First-principles data

Ti6O (#163) by r²SCAN → atomic volume 15.3 Å³ per atom [experiment: volume 15.49 Å³/atom (diffraction)]